Computed values

With HSE06, we obtain for SrCaZrPbO6 in R3 (-1.6% uniaxial strain along [1-100]) a calculated Eg^dir of 4.097 eV.
With LDA, we obtain for rhombohedral cadmium zinc oxide CdZn₃O₄ in R3̄m a calculated Eg^dir of 0.323 eV. As measured, CdZn3O4 (alloy, P63mc) has a band gap of 2.46 eV (film, near-band-edge luminescence).
Calculations on cubic Cr-Ir compound CrIr₃ in Pm3̄m with optB88-vdW yield a N(E) within ~0.2 eV of EF of 0.745 states/eV per atom, an average vF of 5.714 10⁵ m/s, a spin polarization near EF of 40.80 % and a largest atomic spin magnetic moment of 1.839 Bohr magnetons.
With PBEsol, we obtain for NaYS2 in R3m a volume per atom of 22.6 Å3/atom. In the lab, NaYS2 (R-3m) shows a volume of 22.49 Å³/atom (302 K, diffraction).
Calculations on tetragonal lead cadmium tin antimonide PbCdSn₂Sb₄ in I4̄ with LDA yield a N(E) within ~0.2 eV of EF of 0.461 states/eV per atom.
Calculations on rhombohedral Al₃As₂InSb₂ in R3m (biaxially strained by +1.5% in the (0001) plane) with PBEsol (remark: without LO-TO splitting) yield a highest-frequency Γ mode without LO–TO splitting of 354 cm^-1.
With HSE06+D3(BJ), we obtain for H2InBr5 in P1 a calculated VBM–CBM gap of 4.03 eV.
With BEEF-vdW, we obtain for L10 AlMn (uniaxial [100] strain of -0.5%) a net magnetization of 1.17 μB/atom.
With HSE06, we obtain for rhombohedral AsF₆Tl in R3̄ a calculated Eg^dir of 6.823 eV.
Calculations on orthorhombic Cd₃Hg₂S₄Te in Imm2 (biaxially strained by -1.5% in the (100) plane) with Stillinger-Weber (force field) yield an elastic strain energy of 4.100 meV/atom and a mean in-plane stress (negative in compression) of -1.677 GPa.
Calculations on rhombohedral Y-Zr-Zn compound Y₂Zr₃Zn₂ in R3m (lattice fixed to that of La₂Zr₃Zn₂) with r²SCAN yield an average nearest-neighbor distance ⟨dNN⟩ of 2.961 Å and an average distance from the Y site to its first coordination shell of 3.367 Å.
Calculations on Mo4SiGe in I422 with LDA yield a N(E) within ~0.4 eV of EF of 0.776 states/eV per atom.
Calculations on rhombohedral C₃MoNTi₃ in R3m with PBEsol yield a single-crystal elastic constant C33 of 533.8 GPa, a single-crystal elastic constant C44 of 222.2 GPa, an isotropic Poisson ratio (VRH) of 0.221, a longitudinal sound velocity vl (polycrystalline) of 9.648 km s⁻¹, a polycrystalline shear wave velocity of 5.771 km s⁻¹ and a Debye temperature from elastic wave velocities of 889.0 K.
Calculations on trigonal rubidium aluminum fluoride Rb₂AlF₆ in P3̄m1 (lattice fixed to that of K₂AlF₆) with SevenNet-l3i5 (machine-learned potential) yield a lowest ω_opt(Γ) (< 0 if imaginary) of 76.49 cm^-1.
With r²SCAN, we obtain for NiAs-type PtSn in P63/mmc (+1.5% biaxial strain in the (0001) plane, other dimensions held) (remark: without LO-TO splitting) a highest-frequency Γ mode without LO–TO splitting of 181 cm^-1.
With LDA, we obtain for D022 Pd₃Ta (uniaxial [100] strain of +3.6%) (remark: without LO-TO splitting) a highest-frequency Γ mode without LO–TO splitting of 220 cm^-1.